Simulation summary

Formula, Space group, System, Functional, Remark, Result, lab value
MnFe₄Pt₂Ni₃, Pm, -, MACE-MPA-0 (machine-learned potential), -, volume per atom 12.8 Å³/atom, -
Fe₃Ni₆GeSi₂, P3̄m1, -, DFT (PBE), -, net magnetic moment μ 0.80 Bohr magnetons per atom, -
SrCdAlSi₂, P3m1, -, PW91, doubtful: it includes the strain energy of another functional's geometry, enthalpy of formation -0.19 eV/atom, -
CdZn3S2Se2, P3m1, -, Stillinger-Weber (force field), -, volume per atom 22.5 Å³/atom, -
α-Ti, P63/mmc, -, DFT (PBE), without LO-TO splitting, top zone-centre optical mode 173 cm⁻¹, -
BaSrV₂O₆, P6̄m2, spins ferromagnetic, DFT (PBEsol), -, unit-cell edge length a 5.652 angstrom; unit cell dimension c 4.658 angstrom; crystal density 5.448 g/cm³; avg. NN distance r_NN 2.105 angstrom, -
Sr₂PtTeO₆, I4/m, at 2 GPa, TPSS, doubtful: the gap is so narrow that the bands may be crossed or inverted, calculated smallest direct gap 0.145 eV, -
FeMnNi, Fmm2, +2% uniaxial strain along [100], DFT (PBE), -, longest center-to-vertex distance in the Fe coordination polyhedron 2.519 angstrom; mean strain normal to the load axis -0.638 %, -
CsLu₂CAs, P4mm, -, PET-OMat-S (machine-learned potential), -, volume per atom 32.8 Å³/atom, -
Ca2SSe, P-6m2, -, MACE-MPA-0 (machine-learned potential), -, frequency of the lowest Γ-point optical mode (negative values denote imaginary frequencies) 94.23 cm⁻¹, -
BiSb₃S₃Te₃, R3m, -, PBE+D3(BJ), -, volume per atom 27.8 Å³/atom, -
Ga₃TeSeS, -, isolated sheet, GLLB-SC, -, effective mass of electrons 0.23 m₀, -
TaN, P6̄2m, -2% biaxial strain in the (0001) plane, revTPSS, -, "near-Fermi-level density of states (DOS, window half-width ≈ 0.2 eV) 0.092 states/eV per atom; E_strained − E_unstrained 20.00 meV per atom; mean in-plane stress (negative in compression) -14.29 GPa", -
ScSb₃Se₂Te₄, Pm, -, PBE+D3(BJ), doubtful, effective mass of electrons 0.27 m₀, -
PtCu2, P-3m1, +1.5% biaxial strain in the (0001) plane, EAM (force field), -, volume per atom 12.7 Å³/atom, -
H₄Pb₂CuO₄Cl₂, P4mm, -, DFT (PBEsol), -, volume per atom 14.3 Å³/atom, volume = 14.63 Å³/atom (diffraction)
AlRhCu₂, P4/mmm, -, AM05, -, calculated electronic band gap 0.00 eV, -
Hf₂ZrTiSi₄, Pm, +1.6% biaxial strain in the (010) plane, DFT (PBE), -, volume per atom 17.1 Å³/atom, -
Zr₃O, P6₃22, +0.5% biaxial strain in the (10-10) plane, DFT (PBEsol), "doubtful: the average over energy may be far from the value at the Fermi level itself, and can even change the other way", "near-Fermi-level density of states (DOS, window half-width ≈ 0.2 eV) 0.713 states/eV per atom", -
LaLuO3, P3m1, +1.5% uniaxial strain along [11-20], PET-OMat-S (machine-learned potential), -, frequency of the lowest Γ-point optical mode (negative values denote imaginary frequencies) 92.21 cm⁻¹, -
Al8P3As5, Pm, "-3.6% uniaxial strain along [001], other dimensions held", MS2, -, calculated smallest direct gap 1.519 eV, -
RuCo, Pm-3m, -, BLYP, doubtful: it includes the strain energy of another functional's geometry, energy relative to the P3m1 phase 205.4 meV per atom, -
InAl2, I4/mmm, at 8 GPa, DFT-LDA, -, "near-Fermi-level density of states (DOS, window half-width ≈ 0.2 eV) 0.395 states/eV per atom", -
Cd₂SeTe, P3m1, +1.5% biaxial strain in the (0001) plane, PBE0@PBE, -, calculated smallest direct gap 1.547 eV, -